Simulation summary

[r2SCAN+rVV10] Sr2MgAg3Sb4 in P-4m2 (remark: metallic, and in good metals electrons carry most of the heat): bulk modulus divided by modulus of rigidity = 2.70, longitudinal acoustic velocity = 3.65 km s⁻¹, vt = 1.82 km s⁻¹, average acoustic velocity = 2.04 km s⁻¹, characteristic Debye temperature Θ = 204 K, minimum phonon thermal conductivity = 0.46 W/(m K)
[r2SCAN meta-GGA] Ir2 Sr13 in P-1 (remark: metallic, and in good metals electrons carry most of the heat): bulk modulus divided by modulus of rigidity = 1.52, longitudinal acoustic velocity = 2.68 km s⁻¹, vt = 1.59 km s⁻¹, average acoustic velocity = 1.76 km s⁻¹, characteristic Debye temperature Θ = 143 K, minimum phonon thermal conductivity = 0.24 W/(m K)
[r2SCAN meta-GGA] Rh3Zn2In2 in C2/m (remark: metallic, and in good metals electrons carry most of the heat): bulk modulus divided by modulus of rigidity = 2.48, longitudinal acoustic velocity = 4.29 km s⁻¹, vt = 2.20 km s⁻¹, average acoustic velocity = 2.46 km s⁻¹, characteristic Debye temperature Θ = 291 K, minimum phonon thermal conductivity = 0.76 W/(m K)
[r2SCAN meta-GGA] Gd5Ir2 in C2/c (remark: metallic, and in good metals electrons carry most of the heat): bulk modulus divided by modulus of rigidity = 2.72, longitudinal acoustic velocity = 3.05 km s⁻¹, vt = 1.52 km s⁻¹, average acoustic velocity = 1.70 km s⁻¹, characteristic Debye temperature Θ = 169 K, minimum phonon thermal conductivity = 0.38 W/(m K)
[r2SCAN meta-GGA] Sc6NiRu5 in Immm (remark: metallic, and in good metals electrons carry most of the heat): bulk modulus divided by modulus of rigidity = 2.38, longitudinal acoustic velocity = 5.64 km s⁻¹, vt = 2.93 km s⁻¹, average acoustic velocity = 3.27 km s⁻¹, characteristic Debye temperature Θ = 386 K, minimum phonon thermal conductivity = 1.0 W/(m K)
[r2SCAN meta-GGA] Ca3 Hf3 Mo1 N8 in R-3m: bulk modulus divided by modulus of rigidity = 1.35, longitudinal acoustic velocity = 6.86 km s⁻¹, vt = 4.18 km s⁻¹, average acoustic velocity = 4.62 km s⁻¹, characteristic Debye temperature Θ = 581 K, minimum phonon thermal conductivity = 1.5 W/(m K)
[r2SCAN+rVV10] C₆H₉N₅O₄ in P-1: bulk modulus divided by modulus of rigidity = 2.26, longitudinal acoustic velocity = 4.29 km s⁻¹, vt = 2.26 km s⁻¹, average acoustic velocity = 2.53 km s⁻¹, characteristic Debye temperature Θ = 364 K, minimum phonon thermal conductivity = 1.1 W/(m K)
[r2SCAN meta-GGA] BiMgF5 in C2/c: bulk modulus divided by modulus of rigidity = 2.62, longitudinal acoustic velocity = 4.70 km s⁻¹, vt = 2.36 km s⁻¹, average acoustic velocity = 2.65 km s⁻¹, characteristic Debye temperature Θ = 320 K, minimum phonon thermal conductivity = 0.86 W/(m K)
[r2SCAN meta-GGA] Cr4 Cu1 Fe1 Se8 in F-43m: bulk modulus divided by modulus of rigidity = 2.20, longitudinal acoustic velocity = 4.74 km s⁻¹, vt = 2.52 km s⁻¹, average acoustic velocity = 2.82 km s⁻¹, characteristic Debye temperature Θ = 307 K, minimum phonon thermal conductivity = 0.73 W/(m K)
[r2SCAN meta-GGA] La3 Mg4 in I4/mmm (remark: metallic, and in good metals electrons carry most of the heat): bulk modulus divided by modulus of rigidity = 1.55, longitudinal acoustic velocity = 3.76 km s⁻¹, vt = 2.22 km s⁻¹, average acoustic velocity = 2.46 km s⁻¹, characteristic Debye temperature Θ = 237 K, minimum phonon thermal conductivity = 0.48 W/(m K)
[r2SCAN meta-GGA] iron digermanide in Fm-3m (remark: metallic, and in good metals electrons carry most of the heat): bulk modulus divided by modulus of rigidity = 3.15, longitudinal acoustic velocity = 4.11 km s⁻¹, vt = 1.94 km s⁻¹, average acoustic velocity = 2.19 km s⁻¹, characteristic Debye temperature Θ = 258 K, minimum phonon thermal conductivity = 0.70 W/(m K)
[r2SCAN meta-GGA] Ir1 La2 O2 P2 Rh1 in P-4m2 (remark: metallic, and in good metals electrons carry most of the heat): bulk modulus divided by modulus of rigidity = 2.20, longitudinal acoustic velocity = 4.66 km s⁻¹, vt = 2.48 km s⁻¹, average acoustic velocity = 2.77 km s⁻¹, characteristic Debye temperature Θ = 318 K, minimum phonon thermal conductivity = 0.80 W/(m K)
[r2SCAN meta-GGA] As3 Ni5 Sr1 in Cmcm (remark: metallic, and in good metals electrons carry most of the heat): bulk modulus divided by modulus of rigidity = 2.34, longitudinal acoustic velocity = 5.27 km s⁻¹, vt = 2.75 km s⁻¹, average acoustic velocity = 3.07 km s⁻¹, characteristic Debye temperature Θ = 372 K, minimum phonon thermal conductivity = 0.99 W/(m K); vs expt.: Debye temperature = 338 K (from the low-temperature heat capacity, on a single crystal)
[r2SCAN meta-GGA] Fe3 Hf2 Si4 in Cmce (remark: metallic, and in good metals electrons carry most of the heat): bulk modulus divided by modulus of rigidity = 1.89, longitudinal acoustic velocity = 5.94 km s⁻¹, vt = 3.31 km s⁻¹, average acoustic velocity = 3.68 km s⁻¹, characteristic Debye temperature Θ = 461 K, minimum phonon thermal conductivity = 1.2 W/(m K)
[r2SCAN meta-GGA] Bi2 O7 Te2 in C2/m: bulk modulus divided by modulus of rigidity = 1.67, longitudinal acoustic velocity = 2.97 km s⁻¹, vt = 1.71 km s⁻¹, average acoustic velocity = 1.90 km s⁻¹, characteristic Debye temperature Θ = 221 K, minimum phonon thermal conductivity = 0.54 W/(m K)
[r2SCAN meta-GGA] Y2InGa2 in P4/mbm (remark: metallic, and in good metals electrons carry most of the heat): bulk modulus divided by modulus of rigidity = 1.49, longitudinal acoustic velocity = 4.74 km s⁻¹, vt = 2.82 km s⁻¹, average acoustic velocity = 3.12 km s⁻¹, characteristic Debye temperature Θ = 328 K, minimum phonon thermal conductivity = 0.72 W/(m K)
[r2SCAN meta-GGA] Ca1 Hg1 O2 in R-3m: bulk modulus divided by modulus of rigidity = 4.53, longitudinal acoustic velocity = 3.89 km s⁻¹, vt = 1.61 km s⁻¹, average acoustic velocity = 1.82 km s⁻¹, characteristic Debye temperature Θ = 210 K, minimum phonon thermal conductivity = 0.59 W/(m K)
[r2SCAN meta-GGA] Au1 Sn1 V6 in Amm2 (remark: metallic, and in good metals electrons carry most of the heat): bulk modulus divided by modulus of rigidity = 2.35, longitudinal acoustic velocity = 5.04 km s⁻¹, vt = 2.63 km s⁻¹, average acoustic velocity = 2.94 km s⁻¹, characteristic Debye temperature Θ = 353 K, minimum phonon thermal conductivity = 0.93 W/(m K)
[r2SCAN meta-GGA] sodium zinc orthosilicate in Pc: bulk modulus divided by modulus of rigidity = 2.45, longitudinal acoustic velocity = 6.21 km s⁻¹, vt = 3.19 km s⁻¹, average acoustic velocity = 3.58 km s⁻¹, characteristic Debye temperature Θ = 459 K, minimum phonon thermal conductivity = 1.3 W/(m K)
[r2SCAN meta-GGA] C1 Sb1 Sc3 in Cmmm (remark: metallic, and in good metals electrons carry most of the heat): bulk modulus divided by modulus of rigidity = 1.48, longitudinal acoustic velocity = 6.12 km s⁻¹, vt = 3.64 km s⁻¹, average acoustic velocity = 4.03 km s⁻¹, characteristic Debye temperature Θ = 451 K, minimum phonon thermal conductivity = 1.1 W/(m K)
[r2SCAN+rVV10] C₈H₄CuN₂O₄ in Pnma: bulk modulus divided by modulus of rigidity = 3.33, longitudinal acoustic velocity = 4.56 km s⁻¹, vt = 2.11 km s⁻¹, average acoustic velocity = 2.38 km s⁻¹, characteristic Debye temperature Θ = 331 K, minimum phonon thermal conductivity = 1.1 W/(m K)
[r2SCAN meta-GGA] Sc2PtSi2 in P4/mbm (remark: metallic, and in good metals electrons carry most of the heat): bulk modulus divided by modulus of rigidity = 1.57, longitudinal acoustic velocity = 6.21 km s⁻¹, vt = 3.64 km s⁻¹, average acoustic velocity = 4.04 km s⁻¹, characteristic Debye temperature Θ = 470 K, minimum phonon thermal conductivity = 1.1 W/(m K)
[r2SCAN meta-GGA] Fe1 Hf2 Pd1 in P4/mmm (remark: metallic, and in good metals electrons carry most of the heat): bulk modulus divided by modulus of rigidity = 2.80, longitudinal acoustic velocity = 4.22 km s⁻¹, vt = 2.08 km s⁻¹, average acoustic velocity = 2.33 km s⁻¹, characteristic Debye temperature Θ = 270 K, minimum phonon thermal conductivity = 0.71 W/(m K)
[r2SCAN meta-GGA] B6 Ga4 O15 in R3: bulk modulus divided by modulus of rigidity = 1.67, longitudinal acoustic velocity = 6.98 km s⁻¹, vt = 4.03 km s⁻¹, average acoustic velocity = 4.47 km s⁻¹, characteristic Debye temperature Θ = 605 K, minimum phonon thermal conductivity = 1.7 W/(m K)